Computed values

SevenNet-l3i5 (machine-learned potential) predicts that Cu3Si2 (space group R-3m) has an atomic volume of 12 A^3/atom.
DFT (PBEsol) gives hexagonal SrNi2Cu3 (space group P6/mmm) an out-of-plane (c-axis) ρλ product of 14.54 10⁻¹⁶ Ω m², a ν (Hill average) of 0.303, a longitudinal acoustic velocity (polycrystalline average) of 4.901 km/s, a polycrystalline shear wave velocity of 2.605 km/s and a Debye temperature from elastic wave velocities of 355.1 K.
PET-OMat-S (machine-learned potential) predicts that Sn2C (space group Fm-3m) has an atomic volume of 21 A^3/atom.
WC predicts that t-lanthanum orthoniobate (+1.6% biaxial strain in the (001) plane) has a calculated electronic band gap of 3.9 eV. When unstrained LaNbO4 (monoclinic fergusonite, C2/c) is measured, the band gap is 4.35 eV (powder, UV-vis diffuse reflectance).